First-principles data

Experiment gives BaS (Fm-3m) a band gap of 3.78 eV.
Q: What does r2SCANh give for rock-salt BaS [Fm-3m]?
A: The calculated band gap is 3.1 eV.

In the lab, CdTe (F-43m) shows a band gap of 1.56 eV (zincblende, 300 K).
Task: estimate the PBE0 result for zinc blende CdTe.
Answer: calculated band gap 2.1 eV

Measurements on LiF (Fm-3m) find a band gap of 13.7 eV (rock salt, mostly low-temperature values).
Task: estimate the HSE06@PBE result for B1 LiF.
Answer: calculated band gap 11.4 eV

In the lab, KMgBi (P4/nmm) shows a band gap of 0.02 eV (single crystal, 5.2 K, scanning tunnelling spectroscopy).
Task: estimate the GW (G₀W₀@LDA) result for KMgBi [P4/nmm].
Answer: calculated band gap 0.8 eV